DFT results

| formula | space group | system | theory | average volume per atom [Å^3/atom] | experiment |
|---|---|---|---|---|---|
| Nb$_{3}$RuMo$_{4}$ | #123 | - | MACE-MPA-0 (machine-learned potential) | 16.3 | - |
| Pb4SnSSe4 | R3m | - | DFT (PBEsol) | 27.4 | - |
| ordered PtSi$_{1.25}$Ge$_{0.75}$ | #215 | - | SevenNet-l3i5 (machine-learned potential) | 16.8 | - |
| HfTaPdSb$_{3}$ | #24 | - | r2SCAN+SOC | 21.2 | - |
| Nb$_{2}$GaC | #160 | - | r2SCAN meta-GGA | 14.4 | - |
| ordered Ga$_{0.5}$Al$_{0.5}$P | #115 | - | DFT (PBEsol) | 20.3 | - |
| L12 Ni3Sn | Pm-3m | +1.5% biaxial strain in the (001) plane | OFR2 | 12.6 | unstrained Ni3Sn (Pm-3m): volume 13.03 Å³/atom (diffraction) |
| BaAu$_{2}$InS$_{4}$ | #23 | - | HSE06 hybrid DFT | 24.8 | - |
| Zr2Pd2LiAg | Amm2 | - | BEEF-vdW | 18.2 | - |
| W$_{5}$Ru$_{3}$ | #123 | - | DFT (PBEsol) | 15.0 | - |
| Ga$_{7}$As$_{4}$Sb$_{3}$ | #160 | at p = 2 GPa | DFT (PBEsol) | 24.4 | - |
| VHfTaC$_{3}$ | #44 | - | MS-B86bl | 10.9 | - |
| Ca3La2 | C2/m | - | HSE06 hybrid DFT | 41.8 | - |
| ordered In$_{0.5}$Al$_{0.5}$N | #166 | - | r2SCAN meta-GGA | 10.4 | - |
| ordered KSnSe$_{2.5}$S$_{0.5}$ | #1 | - | r2SCAN meta-GGA | 31.5 | - |
| ordered YNaSTe$_{0.5}$Se$_{0.5}$ | #38 | - | r2SCAN meta-GGA | 25.2 | - |
| Pd$_{3}$Cu$_{2}$Ag | #164 | - | EAM (force field) | 14.5 | - |
| Ta$_{2}$MoB$_{4}$ | #71 | - | HISS | 9.9 | - |
| VPd$_{3}$Se$_{4}$ | #215 | - | optB88-vdW | 25.5 | - |
| InGa$_{3}$Al$_{2}$N$_{6}$ | #8 | - | PET-OMAD-S (machine-learned potential) | 11.7 | - |
| Mo$_{2}$Si$_{3}$C$_{5}$ | #160 | (0001) plane strained biaxially by +1% | HSE06 hybrid DFT | 11.3 | - |
| SbN | #12 | - | PET-OMat-S+D3(BJ) (machine-learned potential) | 30.7 | - |
| Zr$_{4}$CN | #65 | - | r2SCAN+D3(BJ)-ATM | 16.5 | - |
| TiSn$_{2}$S$_{5}$Se | #156 | - | optB88-vdW | 22.7 | - |
| Sr3Zn3BiAs2H3 | R3 | at 10 GPa | mBEEF | 17.3 | - |
| Ti$_{6}$GaO | #148 | - | r2SCAN meta-GGA | 15.0 | - |
| Si2GeSn | Cm | -1.5% uniaxial strain along [010] | r2SCAN meta-GGA | 24.8 | - |
| W$_{4}$Pd | #69 | - | PET-OMat-S (machine-learned potential) | 15.9 | - |
| Ba2BiSbO6 | R-3 | -2% biaxial strain in the (0001) plane | DFT (PBEsol) | 15.3 | unstrained Ba2BiSbO6 (R-3): volume 15.66 Å³/atom (diffraction) |
| InSnSb | #216 | - | HSE06 hybrid DFT | 32.4 | - |
| TiAl$_{4}$ | #139 | - | PET-OMAD-S (machine-learned potential) | 16.1 | - |
| IrPdCuGa | F-43m | - | DFT (PBEsol) | 13.3 | - |